Benchmark for C5H9N3 (P21/c)

Volume. Calculations give 7.33 Å³/atom with r2SCAN+rVV10. Measurements give 7.97 Å³/atom (213 K, diffraction).